Simulation summary

formula & symmetry & case & method & calculated E$_{g}$ (direct) [eV] & observed \\
\hline
GeSc$_{2}$SeTe$_{3}$ & Imm2 & - & BLYP & 0.300 & - \\
Ge2Si & I-4m2 & -1% biaxial strain in the (110) plane & rev-vdW-DF2 & 0.474 & - \\
rutile (titanium dioxide) & - & - & PBE0 & 4.082 & smallest direct gap 3.2 eV (rutile) \\
potassium chloride & - & at 2 GPa & GW (G0W0@LDA) & 8.380 & KCl (Fm-3m) at ambient pressure: band gap 8.7 eV \\
defect chalcopyrite cadmium thiogallate & - & - & PBE & 2.047 & smallest direct gap 3.44 eV (direct, optical absorption) \\
HfGeO4 & I41/a & - & PBE0@PBE & 7.110 & - \\
alpha-gallium oxide & R$\bar{3}$c & - & revPBE & 2.792 & smallest direct gap 5.3 eV (α (corundum)) \\
aluminum nitride & - & +1.6% uniaxial strain along [0001] & GW (G0W0@PBE) & 5.515 & unstrained AlN (wurtzite, P63mc): band gap 6.2 eV (300 K, direct) \\
ZrSnS$_{2}$Se$_{2}$ & C2 & +3% uniaxial strain along [010] & GW (G0W0@PBE) & 2.117 & - \\
ordered Mo$_{0.25}$W$_{0.75}$S$_{0.5}$Se$_{1.5}$ & - & 2D slab & GFN1-xTB (tight binding) & 1.864 & - \\
Y$_{2}$GeSiO$_{7}$ & C2/m & -3% uniaxial strain along [100] & optB88-vdW & 4.460 & - \\
In5Al2N7 & C2 & +1.6% biaxial strain in the (001) plane & PBE+D3(BJ) & 0.460 & - \\
Pb$_{2}$SnTiO$_{6}$ & P4mm & at 3 GPa & PBEsol & 1.974 & - \\
InGaAlP$_{3}$ & Cm & at 1 GPa & HSE06@PBE & 2.345 & - \\
YTaO4 & P-4m2 & at 2.5 GPa & HSE06@PBE & 4.794 & YTaO4 (C2/c) at ambient pressure: optical gap 5.0 eV (single crystal, absorption edge from Tauc plots of polarized transmittance) \\
ordered In$_{0.5}$Ga$_{0.5}$S & P$\bar{6}$m2 & +2% biaxial strain in the (0001) plane & r²SCAN+D3(BJ) & 1.059 & - \\
germanium dioxide & I4$_{1}$/amd & - & LAK & 3.970 & GeO2 (rutile, P42/mnm): band gap 4.68 eV (10 K, optical absorption) \\
LiSbSe$_{2}$ & R$\bar{3}$m & - & HSE06@PBE & 0.969 & - \\
monoclinic hafnium oxide & - & - & PBE & 4.146 & smallest direct gap 5.61 eV (monoclinic, powder, 300 K, diffuse reflectance) \\
A-type scandium oxide & - & - & LDA & 3.811 & Sc2O3 (Ia-3): band gap 6.0 eV (approximate) \\
Al2PAs & R3m & - & PW91 & 2.098 & - \\
ordered Sc$_{0.4}$In$_{0.4}$Al$_{0.2}$N & I4mm & +2.4% uniaxial strain along [001], other dimensions held & PBE & 0.609 & - \\
InAlP2 & P-4m2 & +1% uniaxial strain along [110] & GW (G0W0@PBE) & 2.247 & In0.5Al0.5P (zincblende random alloy, F-43m): smallest direct gap 2.6 eV (film, low-temperature optical absorption) \\
BiScSeTe$_{2}$ & R3m & - & GW (G0W0@PBE) & 0.905 & - \\
CaMg$_{2}$Br$_{6}$ & - & 2D slab & HSE06 & 5.894 & - \\
GeZr$_{3}$O$_{8}$ & R$\bar{3}$m & on the lattice of HfZr3O8 & PBEsol & 2.200 & - \\
ScInGa2O6 & R3 & +1.5% biaxial strain in the (0001) plane & PBE & 2.533 & - \\
CaCd$_{2}$As$_{2}$ & P$\bar{3}$m1 & -1% biaxial strain in the (0001) plane & HSE06@PBE & 0.842 & - \\
NbNO & I4$_{1}$md & +1.5% biaxial strain in the (001) plane & LAK & 1.904 & NbNO (P21/c): band gap 2.1 eV (film) \\
InAl$_{2}$N$_{3}$ & Cmc2$_{1}$ & - & PBE & 2.161 & - \\
silicon disulfide & I$\bar{4}$2d & on the lattice of GeS2 & HSE06@PBE & 4.358 & - \\
wurtzite-derived magnesium germanium nitride & - & +1.5% uniaxial strain along [001] & mBJ & 4.279 & MgGeN2 (Pna21): band gap 4.28 eV (film, optical transmittance) \\